| Compound | Space group | Theory | Atomic volume [Å³ per atom] | experiment |
|---|---|---|---|---|
| MgInF₃ | No. 221 | r2SCAN meta-GGA | 13.5 | - |
| zirconium diiodide | No. 62 | vdW-DF3-opt2 | 31.6 | ZrI2 (P21/m): volume = 31.61 Å³/atom (diffraction) |
| La₄SiTe₃ | No. 139 | r²SCAN+rVV10 | 33.0 | - |
| NaCaFeF₆ | No. 143 | r2SCAN meta-GGA | 11.7 | - |
| SiO2 | R-3 | r2SCAN meta-GGA | 17.9 | SiO2 (P3221): volume = 13.03 Å³/atom (diffraction) |
| In₃ICl₂ | No. 11 | r²SCAN+rVV10 | 30.6 | - |
| LiZrTe₂ | No. 164 | r2SCAN meta-GGA | 25.2 | - |
| LiCu₃Te₂ | No. 122 | r2SCAN meta-GGA | 19.6 | - |
| Nb2OsIrSn2 | R3m | DFT-LDA | 19.3 | - |
| Ag28O9 | P-42m | r2SCAN meta-GGA | 17.4 | - |
| CuTaTe₅ | No. 82 | r²SCAN+rVV10 | 33.0 | - |
| LuAu₂Si₂ | No. 139 | r2SCAN meta-GGA | 18.0 | - |
| Ga₃SbTe₂ | No. 156 | r²SCAN+rVV10 | 29.8 | - |
| ThTcH₄ | No. 187 | r2SCAN meta-GGA | 10.1 | - |
| hafnium diselenide | No. 164 | HSE06+D3 | 23.8 | - |
| K₁₁Na₁₀Cl₂₁ | No. 44 | r²SCAN+rVV10 | 26.4 | - |
| BiScO₄ | No. 65 | r2SCAN meta-GGA | 12.9 | - |
| PdB | No. 198 | r2SCAN meta-GGA | 11.5 | - |
| CeCl2F6 | Imm2 | r²SCAN+rVV10 | 16.2 | - |
| RhTeBr | No. 12 | r²SCAN+rVV10 | 25.1 | - |
| TiTaB4 | Immm | r2SCAN meta-GGA | 8.8 | - |
| ZrTiSb | No. 129 | r²SCAN+rVV10 | 20.4 | - |
| Cu₂P₂SeS | No. 9 | r2SCAN meta-GGA | 18.2 | - |
| AgBiS2 | C2/c | r2SCAN meta-GGA | 23.4 | AgBiS2 (P-3m1): volume = 22.79 Å³/atom (diffraction) |